Q: What does HSE06+D3 give for C4H12Br4FeAs [F-43m, cubic] (+1.5% shear strain between [001] and [110])?
A: The largest atomic spin magnetic moment is 3.949 μ_B, the E_strain is 0.047 meV/atom and the σ_shear is 0.055 GPa.

Task: estimate the LDA result for C5H6O2 [P2_1/c, monoclinic] (at 1.5 GPa).
Answer: computed direct band gap 2.634 eV

Task: estimate the PBEsol result for ScCu4As2 [P4_2/mnm, tetragonal].
Answer: average volume per atom 14.3 Å³ per atom

Q: What does HSE06 give for Cd2TaN3 [C2/m, monoclinic]?
A: The average volume per atom is 12.5 Å³ per atom.

Q: What does MS-PBEl give for Mn2Pd3Ge [P-3m1, trigonal] (at 6 GPa)?
A: The average volume per atom is 14.2 Å³ per atom.

Task: estimate the PBEsol result for Ti4Ru5Al [P4/mmm, tetragonal].
Answer: density of states within about 0.2 eV of the Fermi energy 0.280 states/eV per atom

Task: estimate the HSE06 result for Sr2MoO5 [I4mm, tetragonal].
Answer: computed direct band gap 4.865 eV

Q: What does HSE06+D3(BJ) give for C4MnNO5 [C2/c, monoclinic]?
A: The computed direct band gap is 3.644 eV.

Q: What does TASK give for MgHg2S3 [Cm, monoclinic] (Cm order)?
A: The photon energy at which the absorption coefficient reaches 10 μm⁻¹ is 2.706 eV, the R(589 nm) is 18.84 %, the refractive index at 589 nm is 2.507, the imaginary part of the refractive index at 589 nm is 0.238, the refractive index at 193 nm is 1.811 and the imaginary part of the refractive index at 193 nm is 0.308.

Task: estimate the PBEsol result for B2 PdAl [Pm-3m, cubic] (+1% uniaxial strain along [111], other dimensions held).
Answer: density of states within about 0.2 eV of the Fermi energy 0.319 states/eV per atom, Fermi-surface average of v_F 10.38 10⁵ m/s, E_strain 1.070 meV/atom and applied uniaxial stress (σ > 0 for tension) 2.784 GPa

Q: What does PBEsol give for Cd8Al [I4/mmm, tetragonal]?
A: The lowest optical-branch frequency at the BZ center (negative for an imaginary mode) is 49.52 1/cm.

Task: estimate the HSE06 result for GaSb [P2/m, monoclinic] (remark: doubtful: it includes the strain energy of another functional's geometry).
Answer: E_f 0.16 eV/atom
Measurements on GaSb (F-43m) find a formation enthalpy of -41.9 kJ/mol.

Q: What does PET-OMat-S (machine-learned potential) give for CaLaGaSn [Amm2]?
A: The lowest optical-branch frequency at the BZ center (negative for an imaginary mode) is 72.83 1/cm.

Q: What does MACE-MPA-0 (machine-learned potential) give for Sn5CdSe6 [C2/m, monoclinic] (remark: without LO-TO splitting)?
A: The top zone-centre optical mode is 140 1/cm.

Task: estimate the r2SCAN result for In5NAs2Sb2 [R3m, rhombohedral].
Answer: computed bandgap energy 0.00 eV

Q: What does LDA give for SrTiF6 [Fm-3m, cubic] (remark: doubtful: it includes the strain energy of another functional's geometry)?
A: The E_f is -3.93 eV/atom.

Task: estimate the PBEsol result for PbNiO3 [Pm-3m, cubic] (remark: without LO-TO splitting).
Answer: top zone-centre optical mode 554 1/cm

Q: What does PET-OMat-S (machine-learned potential) give for Ag4S3 [I4_1/amd, tetragonal]?
A: The single-crystal elastic constant C11 is 56.43 GPa, the single-crystal elastic constant C12 is 33.19 GPa, the single-crystal elastic constant C13 is 52.04 GPa, the single-crystal elastic constant C33 is 94.52 GPa and the single-crystal elastic constant C44 is -3.60 GPa.

Q: What does HSE06 give for LiHfRhGe [F-43m, cubic]?
A: The bulk modulus K is 157 GPa.

Q: What does PET-OMat-S (machine-learned potential) give for Mn2RuAuSb2 [P-4m2, tetragonal] (+1% uniaxial strain along [110])?
A: The average volume per atom is 20.3 Å³ per atom.

Task: estimate the HSE06+D3(BJ) result for Hf2Zr2NbS10 [P3m1, trigonal] (+1% biaxial strain in the (0001) plane).
Answer: density of states within about 0.4 eV of the Fermi energy 0.129 states/eV per atom

Q: What does rSCAN give for BaPtGe2 [R-3m, rhombohedral] (remark: doubtful: it includes the strain energy of another functional's geometry)?
A: The E_f is -0.74 eV/atom.

Task: estimate the r2SCAN+rVV10 result for Pb2TeSe [P4/mmm].
Answer: average volume per atom 28.6 Å³ per atom

Task: estimate the SevenNet-0+D3(BJ) (machine-learned potential) result for Ca3Ga2O6 [R-3c, rhombohedral].
Answer: VRH shear modulus G 15.94 GPa, aggregate Young's modulus Y (VRH) 44.35 GPa, single-crystal elastic constant C11 107.0 GPa, single-crystal elastic constant C12 96.66 GPa, single-crystal elastic constant C13 26.86 GPa and single-crystal elastic constant C33 111.8 GPa

Task: estimate the LDA result for CuCo5 [Cmmm, orthorhombic] (+0.75% biaxial strain in the (100) plane).
Answer: density of states within about 0.2 eV of the Fermi energy 1.131 states/eV per atom, spin polarisation of the electronic states near the Fermi level -70.25 % and largest atomic spin magnetic moment 1.620 μ_B

Task: estimate the r2SCAN result for Sr2Ti2O5 [P4/mmm].
Answer: density of states within about 0.2 eV of the Fermi energy 0.352 states/eV per atom, VRH shear modulus G 84.83 GPa, aggregate Young's modulus Y (VRH) 212.7 GPa, single-crystal elastic constant C11 318.3 GPa, single-crystal elastic constant C12 137.2 GPa and single-crystal elastic constant C13 74.97 GPa

Task: estimate the PBEsol result for Ba6AlSbAs [P-6, hexagonal].
Answer: average volume per atom 38.6 Å³ per atom

Task: estimate the RPA@PBEsol result for TaCrIrNi [Pmmm, orthorhombic] (remark: doubtful: it includes the strain energy of another functional's geometry).
Answer: E_f -0.29 eV/atom

Q: What does PET-OMat-S (machine-learned potential) give for Mn2Co3Sn [Cmmm, orthorhombic]?
A: The VRH shear modulus G is 86.14 GPa, the aggregate Young's modulus Y (VRH) is 220.2 GPa, the VRH Poisson's ratio is 0.278, the v_L (polycrystal) is 5.662 km/s, the aggregate shear-wave velocity V_S is 3.138 km/s and the Debye temperature Θ_D from the average sound velocity is 444.6 K.

Q: What does HSE06 give for FeSe2 [C2/m, monoclinic]?
A: The average volume per atom is 17.2 Å³ per atom.
In the lab, FeSe2 (Pnnm) shows a volume of 16.51 Å³/atom (148 K, diffraction).

Q: What does HSE06 give for Be6CdHgSe8 [F-43m]?
A: The computed bandgap energy is 2.84 eV.

Task: estimate the PBEsol result for BaAgAlGa2 [Imm2, orthorhombic] (on the lattice of BaAgInGa2).
Answer: density of states within about 0.2 eV of the Fermi energy 0.430 states/eV per atom